| formula | symmetry | theory | average volume per atom [Å^3/atom] | lab value |
|---|---|---|---|---|
| Ta2NbCN2 | Amm2 | PET-MAD-S 1.6 (machine-learned potential) | 11.6 | - |
| Sc2AlIn2GaN6 | C2 | SevenNet-l3i5 (machine-learned potential) | 11.4 | - |
| ordered Sn0.5Ge0.5O2 | Cmmm | PBEsol | 10.8 | - |
| aluminum nitride (AlN) | F-43m | rev-vdW-DF2 | 10.6 | AlN (P63mc): volume = 10.43 Å³/atom (diffraction) |
| intermetallic MoRuNi | C2/m | PET-OMat-S (machine-learned potential) | 13.5 | - |
| zinc-blende CdSe | F-43m | PBEsol | 28.2 | CdSe (P63mc): volume = 28.05 Å³/atom (diffraction) |
| yttrium aluminum oxide (YAlO3) | R32 | MACE-MPA-0 (machine-learned potential) | 11.7 | YAlO3 (P63/mmc): volume = 12.34 Å³/atom (diffraction) |
| fcc Ag | - | SCC-DFTB (tight binding) | 19.3 | volume = 17.06 Å³/atom (diffraction) |
| ordered Hf0.25Zr0.75N | Pm-3m | PET-OMat-S (machine-learned potential) | 12.0 | - |
| seifertite (SiO2) | Pbcn | r2SCAN | 7.7 | SiO2 (P3221): volume = 12.55 Å³/atom (diffraction) |
| ordered In0.5Al0.5P | Pmn2_1 | PET-OMAD-S (machine-learned potential) | 22.7 | - |
| zinc-blende AlAs | F-43m | GFN1-xTB (tight binding) | 21.7 | volume = 22.67 Å³/atom (diffraction) |
| η2-AlCu | C2/m | MACE-MPA-0 (machine-learned potential) | 14.0 | volume = 14.03 Å³/atom (diffraction) |
| ordered Mg0.75Cd0.25F2 | Cmmm | SevenNet-0 (machine-learned potential) | 12.4 | - |
| Co4Pd | Immm | MACE-MPA-0 (machine-learned potential) | 12.0 | - |
| Ga3AlAsN3 | Pm | PBEsol | 13.5 | - |